Relaxed structures from a DFT study of Re on Li's site in LiNbO3 (R3c)

They can include metastable forms and reference structures, such as a clean host or a free molecule. Learned potentials proposed many of the starting structures, and made any amorphous part.

A periodic cell (Li15Nb16O48Re), relaxed in DD-RSH-CAM with forces of up to 0.11 eV/Å left:
80
Lattice="-5.1376 -8.8986 0 -10.2753 0 0 -5.1376 -2.9662 -9.2559" pbc="T T T"
Re -5.13 -2.951 -8.853
Nb -18.159 -10.497 -8.622
Nb -12.627 -10.46 -8.627
Nb -10.27 -5.921 -8.557
Nb -15.42 -5.714 -8.61
O -14.425 -10.697 -7.658
O -12.199 -8.952 -7.673
O -17.453 -8.834 -7.662
O -9.254 -7.175 -7.665
O -14.345 -7.138 -7.668
O -11.871 -6.189 -7.675
O -6.689 -6.08 -7.678
O -9.699 -4.416 -7.666
O -11.928 -2.739 -7.667
O -9.496 -10.438 -7.518
O -14.572 -4.335 -7.517
O -6.737 -2.995 -7.521
Li -15.397 -8.885 -7.165
Li -10.318 -8.763 -6.916
Li -12.702 -4.464 -6.925
Li -7.79 -4.545 -6.923
Nb -7.654 -7.512 -6.307
Nb -12.946 -7.392 -6.295
Nb -10.206 -2.851 -6.311
Nb -5.132 -2.957 -6.07
O -16.039 -10.322 -5.374
O -13.863 -8.717 -5.385
O -11.229 -7.669 -5.366
O -16.341 -7.632 -5.368
O -8.277 -5.87 -5.369
O -11.314 -4.233 -5.367
O -8.724 -8.662 -5.331
O -13.426 -5.898 -5.331
O -8.68 -3.213 -5.325
O -10.954 -10.365 -5.216
O -6.077 -4.288 -5.206
O -13.781 -3.108 -5.204
Li -10.266 -5.93 -4.761
Li -7.697 -10.303 -4.679
Li -15.354 -5.952 -4.681
Li -7.757 -1.504 -4.689
Nb -7.749 -4.556 -3.956
Nb -12.701 -4.411 -3.957
Nb -15.407 -8.885 -3.933
Nb -10.344 -8.802 -3.949
O -6.769 -9.114 -3.088
O -14.776 -7.368 -3.085
O -9.266 -1.298 -3.086
O -11.916 -9.077 -2.986
O -9.681 -7.359 -3.013
O -6.724 -5.771 -2.978
O -11.815 -5.718 -3.004
O -9.32 -4.695 -3.007
O -4.153 -4.696 -3.033
O -12.171 -2.929 -2.975
O -7.12 -2.938 -3.032
O -4.124 -1.241 -3.028
Li -5.128 -2.953 -2.452
Li -12.846 -7.369 -2.376
Li -7.729 -7.432 -2.385
Li -10.226 -2.976 -2.368
Nb -5.064 -5.826 -1.711
Nb -7.666 -1.574 -1.709
Nb -2.662 -1.455 -1.693
Nb -10.272 -5.926 -1.519
O -8.316 -8.842 -0.754
O -5.994 -7.314 -0.75
O -8.736 -2.766 -0.763
O -13.603 -8.926 -0.744
O -11.32 -7.201 -0.678
O -13.781 -6.163 -0.748
O -8.646 -6.202 -0.675
O -10.851 -4.378 -0.684
O -5.751 -4.418 -0.742
O -3.567 -2.761 -0.748
O -6.099 -1.697 -0.739
O -11.21 -1.523 -0.736
Li -10.263 -8.821 -0.014
Li -12.78 -4.482 -0.015
Li -7.762 -4.462 -0.006

A periodic cell (Li15Nb16O48Re, charge +5, atomic moments summing to 1 μB), relaxed in r2SCAN with forces of up to 0.23 eV/Å left:
80
Lattice="-5.1376 -8.8986 0 -10.2753 0 0 -5.1376 -2.9662 -9.2559" pbc="T T T"
Li -10.286 -3.039 -9.252
Li -12.786 -7.365 -9.245
Re -5.111 -2.994 -9.121
Nb -12.974 -10.244 -8.591
Nb -15.459 -6.14 -8.587
Nb -17.808 -10.277 -8.543
Nb -10.272 -5.924 -8.519
O -9.405 -10.62 -7.765
O -14.802 -4.331 -7.781
O -6.581 -2.813 -7.794
O -12.149 -8.847 -7.662
O -9.248 -7.287 -7.677
O -11.961 -6.137 -7.674
O -6.811 -6.083 -7.662
O -9.612 -4.364 -7.666
O -11.877 -2.832 -7.665
O -14.525 -10.535 -7.635
O -17.222 -8.803 -7.627
O -14.427 -7.336 -7.642
Li -10.267 -8.871 -7.009
Li -12.82 -4.463 -6.984
Li -7.724 -4.439 -7.009
Li -15.391 -8.901 -6.779
Nb -12.845 -7.38 -6.209
Nb -7.722 -7.426 -6.207
Nb -10.258 -2.975 -6.208
Nb -5.133 -2.956 -6.076
O -16.069 -10.326 -5.351
O -8.726 -8.782 -5.365
O -13.843 -8.744 -5.355
O -13.52 -5.839 -5.361
O -8.58 -3.163 -5.353
O -11.012 -10.325 -5.318
O -16.33 -7.599 -5.337
O -11.16 -7.591 -5.322
O -8.421 -5.865 -5.335
O -6.103 -4.362 -5.336
O -11.27 -4.335 -5.33
O -13.716 -3.103 -5.32
Li -12.926 -10.374 -4.725
Li -17.942 -10.323 -4.667
Li -15.374 -5.989 -4.681
Li -10.296 -5.931 -4.706
Nb -7.736 -4.568 -3.967
Nb -15.411 -8.896 -3.91
Nb -10.349 -8.843 -3.944
Nb -12.767 -4.41 -3.936
O -4.18 -1.363 -3.051
O -11.953 -9.051 -2.963
O -6.82 -9.102 -3.049
O -14.738 -7.352 -3.041
O -9.586 -7.359 -3.012
O -11.836 -5.813 -3.028
O -6.733 -5.83 -2.993
O -9.374 -4.629 -3.007
O -4.214 -4.625 -3.02
O -6.961 -2.967 -3.048
O -12.14 -2.916 -2.979
O -9.248 -1.36 -3.046
Li -7.674 -7.455 -2.367
Li -12.871 -7.387 -2.408
Li -10.258 -2.945 -2.397
Li -5.095 -2.996 -2.298
Nb -7.617 -1.708 -1.776
Nb -10.283 -5.951 -1.693
Nb -5.047 -5.829 -1.704
Nb -2.753 -1.438 -1.72
O -13.798 -8.887 -0.686
O -8.38 -8.827 -0.709
O -6.019 -7.459 -0.717
O -11.285 -7.31 -0.728
O -13.741 -6.163 -0.711
O -8.582 -6.095 -0.734
O -10.984 -4.384 -0.744
O -5.803 -4.412 -0.72
O -8.74 -2.811 -0.719
O -3.577 -2.818 -0.73
O -6.066 -1.668 -0.711
O -11.139 -1.459 -0.694
Li -2.655 -4.407 -0.025
